With r2SCAN+rVV10, we obtain for BiTeCl [P63mc] a bulk elastic modulus of 24 GPa. As measured, it has a bulk modulus of 29 GPa (hexagonal layered low-pressure phase, high-pressure powder XRD).

With r2SCAN, we obtain for Mn4InC2As [P-6m2] a bulk elastic modulus of 140 GPa.

With r2SCAN, we obtain for Ni7Ge [P-6m2] a bulk elastic modulus of 208 GPa.

With r2SCAN+rVV10, we obtain for BaMg2MnSe4 [Cmcm] a bulk elastic modulus of 52 GPa.

Calculations on Mg4AuSn [R-3m] with r2SCAN yield a bulk elastic modulus of 51 GPa.

With r2SCAN, we obtain for La2AgIn3 [P3m1] a bulk elastic modulus of 58 GPa.

Calculations on Sc2Ti3TaN6 [C2/m] with r2SCAN yield a bulk elastic modulus of 276 GPa.

Calculations on BaCaZnBi2 [Cmc21] with r2SCAN+rVV10 yield a bulk elastic modulus of 37 GPa.

Calculations on K2Dy4Cu4S9 [C2/m] with r2SCAN yield a bulk elastic modulus of 61 GPa.

Calculations on Sr5TeSe4 [I4/m] with r2SCAN+rVV10 yield a bulk elastic modulus of 44 GPa.

With r2SCAN, we obtain for Y2Mg3Zn3 [R3m] a bulk elastic modulus of 58 GPa.

Calculations on Sc6SbSe5 [C2/m] with r2SCAN yield a bulk elastic modulus of 84 GPa.

With r2SCAN, we obtain for V3Mo2Ru [P4/mmm] a bulk elastic modulus of 250 GPa.

Calculations on SrGeF6 [Fm-3m] with r2SCAN yield a bulk elastic modulus of 55 GPa.

With r2SCAN, we obtain for YGeSb [Cmcm] a bulk elastic modulus of 73 GPa.

With r2SCAN, we obtain for SrSnO3 [Cmcm] a bulk elastic modulus of 143 GPa.

With r2SCAN, we obtain for MgAu2(SO4)4 [Fdd2] a bulk elastic modulus of 44 GPa.

With r2SCAN, we obtain for Ti6RhPd5 [Immm] a bulk elastic modulus of 171 GPa.

Calculations on CaLaMg2Au4 [R-3m] with r2SCAN yield a bulk elastic modulus of 60 GPa.

With r2SCAN, we obtain for ScTaB3 [Cmcm] a bulk elastic modulus of 241 GPa.

With r2SCAN, we obtain for rock salt VC a bulk elastic modulus of 323 GPa.

With r2SCAN+rVV10, we obtain for C4H4Br2CuN8O6 [P21/c] a bulk elastic modulus of 32 GPa.

Calculations on Pd3Pt3Ag2 [C2/m] with r2SCAN yield a bulk elastic modulus of 186 GPa.

Calculations on Ba3ScZn4 [P4/mmm] with r2SCAN yield a bulk elastic modulus of 31 GPa.

Calculations on C10H15LiO2S [P-1] with r2SCAN+rVV10 yield a bulk elastic modulus of 11 GPa.

Calculations on Sr4Ti3IrO12 [P4/m] with r2SCAN yield a bulk elastic modulus of 188 GPa.

With r2SCAN, we obtain for AgMgCr4Se8 [F-43m] a bulk elastic modulus of 71 GPa.

Calculations on Y2Pd3GaAl4 [P-4m2] with r2SCAN yield a bulk elastic modulus of 109 GPa.

With r2SCAN, we obtain for MgCuAl [Imma] a bulk elastic modulus of 92 GPa.

Calculations on C3H5LiO4 [P21/c] with r2SCAN+rVV10 yield a bulk elastic modulus of 19 GPa.

With r2SCAN, we obtain for Ca4Ni3In16 [P4/mmm] a bulk elastic modulus of 58 GPa.

With r2SCAN, we obtain for spinel Lu2CdS4 a bulk elastic modulus of 72 GPa.